Q: What does r2SCAN give for Sn4S3O5 in P1 (remark: doubtful: it includes the strain energy of another functional's geometry)?
A: The formation enthalpy is -1.08 eV atom⁻¹.

Q: What does PBE give for a neutral nickel vacancy (11-fold site) in orthorhombic Co3Ni3P4 in No. 25 (30-atom cell, from the pure elements)?
A: The E_f is 1.17 eV.

Q: What does PET-OMat-S (machine-learned potential) give for neutral silicon on the germanium site in tetragonal Si2CGe in No. 115 (under -1% of biaxial strain in the (001) plane (on the ordered crystal's own axes), 32-atom cell, from the pure elements)?
A: The E_f is -0.24 eV.

Q: What does SCAN give for chlorine substituting for selenium in 1T-HfSe2 (1 in 18) (remark: doubtful: it includes the strain energy of another functional's geometry)?
A: The energy of substitution is -0.54 eV.

Q: What does PBEsol give for triclinic Mg4Al3InP4O20 in No. 1?
A: The density ρ is 2.970 g/cm^3, the ⟨dNN⟩ is 1.660 Å, the unit-cell edge length a is 5.529 Å, the cell length b is 7.149 Å, the length of lattice vector c is 10.54 Å and the mean Al–neighbor distance (4 nearest neighbors) is 1.760 Å.

Task: estimate the PBE+D3(BJ) result for a nanosheet of trigonal Hf3S3Te2Se in No. 157 (1 layer).
Answer: energy of cleavage 0.41 J m-2

Task: estimate the PBEsol result for niobium substituting for zirconium (next to 3 C and 3 N) in trigonal ScZr2CN2 in No. 156 (12.5% Nb).
Answer: average DOS within approximately ±0.4 eV of the Fermi level 0.227 states/eV per atom

Task: estimate the optB88-vdW result for a monoclinic Sn4Ge3(001) slab in No. 12 (6.1 Å film) (remark: doubtful: it includes the strain energy of another functional's geometry).
Answer: surface energy 0.37 J m-2

Task: estimate the optB88-vdW result for a substitutional tungsten dopant in cubic Mo in No. 229 (12.5% W).
Answer: average DOS within approximately ±0.4 eV of the Fermi level 0.615 states/eV per atom

Task: estimate the HSE06 result for a baddeleyite-type TiO2(001) slab (4.9 Å film).
Answer: computed energy gap 4.33 eV
When TiO2 (TiO2(B)) is measured, the band gap is 3.0 eV (n-type).

Task: estimate the PBEsol result for a CaC2-type LuC2(100) slab (8.8 Å film).
Answer: ⟨dNN⟩ 1.657 Å, height difference between the highest and lowest nuclei in the film 7.248 Å and closest atom–atom distance 1.284 Å

Q: What does LDA give for hexagonal ordered In0.5Ga0.5S in No. 186 (remark: doubtful: it includes the strain energy of another functional's geometry)?
A: The formation enthalpy is -0.64 eV atom⁻¹.

Task: estimate the PBE result for monoclinic ordered AlW0.5Mo1.5 in No. 10 (remark: doubtful: it includes the strain energy of another functional's geometry).
Answer: formation energy referenced to the P2/m phases of WMo and AlMo 15.31 meV atom⁻¹

Q: What does PET-MAD-S 1.6 (machine-learned potential) give for a neutral selenium vacancy (site 4 of 4) in orthorhombic TaNbW2Se8 in No. 25 (24-atom cell, from the pure elements) (remark: doubtful: it includes the strain energy of another functional's geometry)?
A: The E_f is 3.70 eV.

Task: estimate the PBE+D3(BJ) result for tetragonal ordered FeS0.5Se0.5 in No. 99 (remark: doubtful).
Answer: computed energy gap 0.00 eV

Q: What does PBEsol give for Ni2B in I4/mcm?
A: The average DOS within approximately ±0.2 eV of the Fermi level is 0.626 states/eV per atom.

Task: estimate the PBEsol result for the (11-20) surface of Nb4C3 in R3m (6.2 Å film).
Answer: ⟨dNN⟩ 2.071 Å, height difference between the highest and lowest nuclei in the film 4.596 Å and closest atom–atom distance 1.996 Å

Q: What does r2SCAN give for the (110) surface of BaMg2Tl in Fm-3m (8.1 Å film) (remark: doubtful: it includes the strain energy of another functional's geometry)?
A: The surface energy is 0.44 J m-2.

Q: What does optB88-vdW give for a rock salt TaC(001) slab in No. 225 (9.0 Å film)?
A: The average DOS within approximately ±0.2 eV of the Fermi level is 0.318 states/eV per atom.

Q: What does LDA give for monoclinic GeSi2N4 in No. 6 (remark: doubtful: it includes the strain energy of another functional's geometry)?
A: The formation enthalpy is -1.02 eV atom⁻¹.

Task: estimate the LDA result for tetragonal BaCuZnAs2 in No. 119 (remark: doubtful: it includes the strain energy of another functional's geometry).
Answer: formation enthalpy -0.57 eV atom⁻¹

Task: estimate the r2SCAN result for an orthorhombic TlPbI3(110) slab in No. 63 (4.4 Å film).
Answer: computed smallest valence-to-conduction band gap at the same k-point 1.912 eV
Experiment gives TlPbI3 (Cmcm) an optical gap of 2.17 eV (at an unstated temperature, by optical absorption, on a single crystal).

Task: estimate the MACE-MPA-0 (machine-learned potential) result for a rhombohedral SbTiO3(11-20) slab in No. 160 (5.6 Å film).
Answer: surface energy -0.06 J m-2

Task: estimate the PBE result for a sheet of Pt3Se4S2.
Answer: E_vac − E_VBM 5.90 eV